First-principles data

RPBE+D3 run on Cu2PbNP (P4/mmm) finished: density of states within about 0.2 eV of the Fermi level = 0.659 states/eV per atom
r2SCAN meta-GGA run on Sb2S2Te (I4/mmm), at 2 GPa finished: volume = 24.7 Å³/atom
MACE-MPA-0 (machine-learned potential) run on Pt3Sb2Se2 (I213) finished: formation energy = -0.32 eV/atom
r2SCAN meta-GGA run on MnBaSb2 (I4/mmm), ε_[110] = -0.75%, uniaxial finished: lattice constant a = 4.465 Å, lattice constant c = 24.80 Å, density = 5.855 g/cm³, mean distance to the nearest neighbour = 3.062 Å, shortest distance from Mn to its first shell of neighbours = 2.767 Å, longest distance from Mn to its first shell of neighbours = 2.767 Å [lab value: unstrained MnBaSb2 (D023, I4/mmm): a = 4.53, c = 24.34 Å]
PBE+D3(BJ) run on NbSe2Br2 (C2/m) finished: shortest distance from Br to its first shell of neighbours = 2.747 Å, longest distance from Br to its first shell of neighbours = 2.756 Å
DFT (PBE) run on Cd2Mg2SeTe3 (Amm2), +2% strain along [001], no Poisson relaxation finished: energy relative to the unstrained cell = 1.821 meV/atom, uniaxial stress, positive in tension = 0.915 GPa
PBE0 run on ZnMg5O6 (C2/m), -3% isotropic strain within the (001) plane finished: calculated band gap = 6.22 eV
r2SCAN meta-GGA run on L10 NiFe, -3% strain along [110], no Poisson relaxation finished: calculated band gap = 0.00 eV
MACE-MPA-0 (machine-learned potential) run on V4CN3 (Cmmm) finished: bulk modulus = 294 GPa
DFT (PBEsol) run on orthorhombic indium monosulfide, at 1 gigapascals finished: lattice constant a = 4.236 Å, lattice constant b = 10.71 Å, lattice constant c = 3.938 Å, density = 5.462 g/cm³, mean distance to the nearest neighbour = 2.512 Å, shortest distance from In to its first shell of neighbours = 2.512 Å [lab value: InS (orthorhombic, Pnnm): a = 4.451, b = 10.65, c = 3.946 Å (single crystal, 275 K, single-crystal X-ray diffraction, on the paper's own axes); InS (orthorhombic, Pnnm) at ambient pressure: density 5.2 g/cm³ (298 K)]
PET-OMAD-S (machine-learned potential) run on wurtzite InP (P63mc) finished: volume = 25.4 Å³/atom [lab value: InP (F-43m): volume 25.03 Å³/atom (diffraction)]
DFT-LDA run on NaCl-type barium selenide (remark: without LO-TO splitting) finished: highest zone-center phonon = 112 cm-1 [lab value: highest zone-centre phonon 100 cm⁻¹ (infrared reflection TO mode)]
DFT (PBEsol) run on Nb5MoC3P3 (P3m1) (remark: doubtful: it includes the strain energy of another functional's geometry) finished: formation energy = -0.59 eV/atom
DFT (PBE) run on CoFeB2 (Amm2) finished: longest distance from B to its first shell of neighbours = 1.836 Å
DFT (PBEsol) run on Y6ScAlN8 (C2/m), -3% uniaxial strain along [001], other dimensions held finished: mean distance to the nearest neighbour = 2.305 Å, shortest distance from Al to its first shell of neighbours = 2.203 Å, longest distance from Al to its first shell of neighbours = 2.232 Å
DFT (PBEsol) run on TlCsCl2 (P-3m1) finished: hole mass (harmonic mean over directions) = 1.897 m_e, shear modulus (Hill average) = 6.79 GPa, Young's modulus (Hill average) = 18.08 GPa, elastic constant C11 = 22.69 GPa, elastic constant C12 = 14.59 GPa
DFT (PBEsol) run on ordered NiGe0.25Si0.75 (R3), strained +2.4% in shear between [11-20] and [0001] finished: density of states within about 0.2 eV of the Fermi level = 0.345 states/eV per atom, energy relative to the unstrained cell = 0.790 meV/atom, shear stress = 0.835 GPa
rigid-ion Morse (force field) run on Mg2ZnO3 (I4/mmm), -0.8% biaxial strain in the (001) plane finished: energy relative to the unstrained cell = 1.288 meV/atom, mean in-plane stress, positive in tension = -2.809 GPa
rev-vdW-DF2 run on InYN2 (R-3m) finished: volume = 13.8 Å³/atom
r2SCAN meta-GGA run on GeZrO4 (P-4m2) finished: electron effective mass = 0.29 m_e
DFT-LDA run on KMo3Se3 (P63/m), on the lattice of KMo3S3 finished: calculated band gap = 0.00 eV
PET-OMat-S (machine-learned potential) run on NbMnLiO4 (P4322) (remark: not the ground state) finished: volume = 12.0 Å³/atom
PBE+D3(BJ) run on Sn2S3Se (Pm), +2% biaxial strain in the (100) plane finished: lattice constant a = 5.730 Å, lattice constant b = 3.783 Å, lattice constant c = 6.543 Å, density = 4.830 g/cm³, mean distance to the nearest neighbour = 2.624 Å, shortest distance from Se to its first shell of neighbours = 2.712 Å
DFT-LDA run on ordered Ge0.25Si0.75 (P-4m2) finished: elastic constant C33 = 150.1 GPa, elastic constant C44 = 73.66 GPa